Simulation summary

OFR2 run on tetragonal PoGa2Se4 in #87 finished: calculated band gap = 1.48 eV
PBEsol run on TiRh2Al3, (110) film, about 8 Å thick (on the ordered crystal's own axes), with Ru for the outermost Al finished: vacuum work function = 4.83 eV
BEEF-vdW run on Au3Ge2 in P-1, (100) surface, 9.8 Å film finished: density of electronic states g(E) within roughly 0.2 eV on either side of the Fermi level = 0.397 states/eV per atom
HSE06 run on Ta2Mn in I4/mmm, (001) surface, 19.3 Å film finished: vacuum work function = 4.38 eV
WC run on beta-MgMoO4 finished: calculated max. energy gap near EF = 3.897 eV, calculated ε(lowest unoccupied) − ε(highest occupied) = 3.897 eV [measured: optical gap 4.97 eV (the energy at which the edge's Urbach tails converge, from 100 to 500 K, by optical absorption, on a single crystal)]
r2SCAN run on trigonal ordered Ta1.75Nb0.25C in #156, B replacing C (BC) (site 4 of 4), 25% B doping finished: cell length a = 3.126 angstrom, lattice constant c = 19.90 angstrom, mean dopant–neighbour distance over the 6 closest atoms = 2.232 angstrom, atomic volume change ΔΩ/Ω0 = 1.413 %
PBEsol run on monoclinic ordered In0.6Ga0.4As0.8Sb0.2 in #8 (remark: without LO-TO splitting) finished: highest-frequency Γ mode without LO–TO splitting = 248 cm⁻¹
PET-OMat-S+D3(BJ) (machine-learned potential) run on rhombohedral ordered SnGe1.5Si0.5N4 in #160, neutral interstitial H atom (H_i), 28-atom simulation cell, with respect to the elemental phases finished: formation energy = 0.32 eV
PBEsol run on tetragonal RuNi4Al5 in #83, (101) surface plane, 10.7 Å thick layer finished: density of electronic states g(E) within roughly 0.2 eV on either side of the Fermi level = 0.527 states/eV per atom
PBEsol run on monoclinic WO3 in #14, Zn replacing W (ZnW) (site 2 of 2), 1 in every 8 substituted finished: calculated max. energy gap near EF = 0.824 eV, calculated ε(lowest unoccupied) − ε(highest occupied) = 0.000 eV [measured: undoped WO3 (monoclinic, P21/c): band gap 2.8 eV]
HSE06 run on tetragonal Y2InSn2 in #127, neutral In vacancy (VIn), 30-atom simulation cell, with respect to the elemental phases (remark: doubtful: it includes the strain energy of another functional's geometry) finished: formation energy = 0.34 eV
r2SCAN run on orthorhombic Rb2AsP2 in #69, Sn replacing As (SnAs), 1 in every 6 substituted (remark: doubtful: the moment doesn't fit the electron count, so bands are partly filled on this k-mesh) finished: net spin magnetization integrated over the cell = 0.704 μ_B, largest atomic spin magnetic moment = 0.098 μ_B
r2SCAN run on FeRhNi2 in P4/mmm finished: C13 = 165.4 GPa, C33 = 314.5 GPa, C44 = 142.1 GPa, largest atomic spin magnetic moment = 3.279 μ_B, ν_VRH = 0.294
r2SCAN+D3(BJ) run on Hf2Zr4CN5 in Pmmm, S substituting for N (site 1 of 3), 1 in 20 finished: ΔE_sub = 2.35 eV
vdW-DF2 run on orthorhombic CuPtBiS3 in #19, (001) surface plane, 18.7 Å thick layer finished: calculated Eg^dir = 0.755 eV
HSEsol run on orthorhombic CaPtAl in #62, (100) surface plane, 14.2 Å thick layer finished: calculated band gap = 0.00 eV